Calculated properties

defect chalcopyrite CdIn2Te4 (space group I-4), at 4 GPa by r2SCAN → lowest optical phonon at the zone centre (negative if imaginary) 44.00 cm⁻¹, mean lattice thermal conductivity at 300 K 2.718 W/(m K), lattice thermal conductivity across the c axis at 300 K 2.800 W/(m K), lattice thermal conductivity along the c axis at 300 K 2.553 W/(m K), mean lattice thermal conductivity at 300 K with a single isotope of each element 2.752 W/(m K); vs expt.: CdIn2Te4 (I-4) at ambient pressure: thermal conductivity = 1.2 W/(m K) (300 K)
AgAlGeO4 (space group I-4) by PET-OMAD-S (machine-learned potential) → elastic constant C44 28.76 GPa, Poisson's ratio (Hill average) 0.355, longitudinal speed of sound in a polycrystal 4.876 km/s, transverse speed of sound in a polycrystal 2.313 km/s, elastic Debye temperature 320.1 K
TaNi5 (space group Cmmm), -0.75% (001) biaxial strain by EAM (force field) (remark: without LO-TO splitting) → top optical phonon 304 cm-1
YVO4 (yttrium vanadate) (space group P4/nbm) by r2SCAN → lowest optical phonon at the zone centre (negative if imaginary) 144.0 cm⁻¹, mean lattice thermal conductivity at 300 K 6.385 W/(m K), lattice thermal conductivity across the c axis at 300 K 6.074 W/(m K), lattice thermal conductivity along the c axis at 300 K 7.009 W/(m K), mean lattice thermal conductivity at 300 K with a single isotope of each element 6.389 W/(m K); vs expt.: YVO4 (I41/amd): thermal conductivity = 9.5 W/(m K) (single crystal, along c, undoped, approximate literature average), thermal conductivity = 8.9 W/(m K) (in the basal plane, 295 K, quasi-one-dimensional flash method)
InAlBP3 (space group Cm) by PBEsol (remark: without LO-TO splitting) → top optical phonon 686 cm-1
PtAu2Cu (space group Cmmm) by EAM (force field) → volume 15 Å³/atom
LiTiRhSi (space group F-43m) by LDA → lowest optical phonon at the zone centre (negative if imaginary) 254.2 cm⁻¹
MnPd2Pt (space group P4/mmm) by PBEsol → longitudinal speed of sound in a polycrystal 4.816 km/s, transverse speed of sound in a polycrystal 2.464 km/s, elastic Debye temperature 338.5 K
Hf3Se2 (space group I4/mmm), +1.5% uniaxial strain along [110] by rVV10 → volume 22 Å³/atom
TiAg2 (space group P6/mmm) by optB88-vdW → density of states within about 0.2 eV of the Fermi level 0.916 states/eV per atom, mean Fermi velocity 3.621 10⁵ m/s
Hg2Zn4S3Se3 (space group P3m1) by GW (G₀W₀@r2SCAN) → calculated band gap 1.5 eV
CaLa2SnC (space group P4/mmm) by HSE12s → volume 27 Å³/atom
Y2CuAgSn (space group Pm) by r2SCAN → density 6.903 g/cm³, mean distance to the nearest neighbour 2.804 Å, mean distance from Cu to its 9 nearest neighbours 2.909 Å, mean distance from Ag to its 9 nearest neighbours 2.927 Å
InAuNiSn (space group P3m1) by PBEsol (remark: without LO-TO splitting) → top optical phonon 231 cm-1
Al2GeO5 (space group Cmcm) by rigid-ion Morse (force field) (remark: doubtful: it relaxed to a cell whose proportions differ from the given one's by over 8%; without LO-TO splitting) → top optical phonon 968 cm-1
InGa2P3 (space group I-4m2), -3% (001) biaxial strain by PBEsol → energy relative to the unstrained cell 16.20 meV/atom, mean in-plane stress, positive in tension -3.959 GPa
Pt7Ni2 (space group P-31m), at 7.5 GPa by MEAM (force field) → volume 14 Å³/atom
SrUO4 (space group R-3m) by r2SCAN → volume 14 Å³/atom
MgZn4SeTe4 (space group Imm2) by r2SCAN+D3(BJ) → calculated smallest direct gap 1.892 eV
Lu2ScF9 (space group R-3) by r2SCAN → static permittivity 13
Cs6H4IBr (space group C2/m) by HSE06 → calculated smallest direct gap 3.727 eV
Hf2WSe2Te4 (space group P3m1) by rVV10 → elastic constant C33 44.98 GPa, elastic constant C44 14.79 GPa, Poisson's ratio (Hill average) 0.228
Cu3AsS4 (space group I-42m) by HSE03 (remark: doubtful) → calculated band gap 1.0 eV; vs expt.: band gap = 1.2 eV
CdIn2SiAs4 (space group I-42m) by HSE06 → lattice constant a 6.014 Å, lattice constant c 11.59 Å, density 5.307 g/cm³, mean distance to the nearest neighbour 2.473 Å, mean distance from As to its 4 nearest neighbours 2.578 Å